We ran DFT (LDA) on a two-dimensional (2D) nanosheet of 3R-MoSSe (thickness 1 layer) and found that its cleavage energy is 0.34 J m-2.
We ran PET-OMat-S (machine-learned potential) on YIr$_2$Si$_2$ [I4/mmm] and found that its heat of formation is -1.09 eV atom⁻¹.
We ran DFT (PBE) on nitrogen-site oxygen (next to 2 Hf, 2 Ti and 2 Zr) in ordered Hf$_{0.5}$ZrTi$_{0.5}$N [Amm2] (1-in-8 replacement) and found that its electronic DOS in a window of about ±0.4 eV centered on the Fermi energy is 0.511 states/eV per atom.
We ran r2SCAN+D3(BJ)+SOC on the (110) surface of GaTaO$_4$ [I4$_1$/amd] (film thickness 6.8 Å) and found that its calculated minimum direct band gap is 3.722 eV.
When Hf2TiZr3N4 [Cm] is calculated with PET-OMat-S (machine-learned potential), the Voigt–Reuss–Hill shear modulus is 69.23 GPa, the VRH-averaged elastic modulus E is 183.8 GPa, the ω$_{max}$(Γ) of the simulation cell is 527.3 1/cm, the mixing energy relative to Hf$_3$Zr$_3$N$_4$ and Ti$_3$Zr$_3$N$_4$ in the Cm structure is -9.316 meV atom⁻¹, the ν (Hill average) is 0.327 and the v$_L$ (polycrystal) is 5.551 km/s.
When the neutral oxygen vacancy (site 2 of 6) in Pb$_3$ZrTi$_2$O$_9$ [P4mm] (30-atom supercell) is calculated with DFT (LDA) (remark: doubtful), the total spin magnetic moment of the cell is 0.125 Bohr magnetons and the max. atomic spin moment m$_s$ is 0.090 Bohr magnetons.
We ran PBE+D3(BJ) on a neutral Mo vacancy (site 1 of 2) in NbMo3S8 [P-6m2] (36-atom cell, from the pure elements) and found that its E$_f$ is 6.90 eV.
We ran DFT (r2SCAN) on In substituting for Cd in a sheet of CdCl2 (25% In) (remark: doubtful) and found that its total spin magnetic moment of the cell is 1 Bohr magnetons and its max. atomic spin moment m$_s$ is 0.422 Bohr magnetons.
When a two-dimensional (2D) nanosheet of BiSb$_3$Te$_6$ [Cm] (2 monolayers) is calculated with DFT (LDA), the electron affinity (EA) is 4.38 eV.
We ran DFT (PBE) on the (10-10) surface of wurtzite InP [P63mc] (14.5 Å film) and found that its ionization energy is 5.15 eV. When InP (F-43m) is measured, the ionisation energy is 5.7 eV (photoemission threshold).
We ran rev-vdW-DF2 on the (001) surface of gamma-TiCu [P4/nmm] (film thickness 17.5 Å) and found that its electronic DOS in a window of about ±0.2 eV centered on the Fermi energy is 0.953 states/eV per atom.
We ran DFT (r2SCAN) on selenium-site phosphorus (site 2 of 2) in Cd$_3$Se$_2$Te [P3m1] (with 25% phosphorus) and found that its lattice constant a is 4.362 angstrom, its lattice parameter c is 10.99 angstrom, its ⟨d⟩ from the doped site to its 4 NNs is 2.576 angstrom and its per-atom volume change ΔV/V$_0$ is -2.350 %.
We ran PBE+D3(BJ) on a sheet of GaSe [P-6m2] (3 layers) and found that its ionization energy is 5.31 eV. In experiments on GaSe (P-6m2), the ionisation energy is 5.4 eV (ultraviolet photoemission in ultrahigh vacuum).
When Ge$_6$SiC [P3m1] is calculated with DFT (r2SCAN), the electronic DOS in a window of about ±0.2 eV centered on the Fermi energy is 0.064 states/eV per atom.
We ran vdW-DF-C09 on indium-site lead in a sheet of ordered In$_{0.5}$Ga$_{0.5}$Se (1-in-9 replacement) (remark: doubtful) and found that its total spin magnetic moment of the cell is 0.500 Bohr magnetons and its max. atomic spin moment m$_s$ is 0.113 Bohr magnetons.
When triclinic intermetallic TiWMo₂Al₁₂ [P1̄] is calculated with DFT (PBE), the electronic DOS in a window of about ±0.4 eV centered on the Fermi energy is 0.324 states/eV per atom.